Simulation summary

ZrTiGeSi$_3$ (C2, no. 5), (100) face, 6.5 Å slab / DFT-PBE / work function 3.85 eV
WGeSi (I4mm, no. 107), (110) face, 9.3 Å slab / PET-OMat-S (machine-learned potential) / specific surface energy 1.71 J m-2
ε-Ag$_3$Sn / DFT-PBEsol / mean atomic volume 18.2 Å3/atom; vs experiment: volume 18.49 Å³/atom (diffraction)
Pb2SeTe (R-3m), (11-20) surface, 6.6 Å film / DFT (LDA) / work function 4.67 eV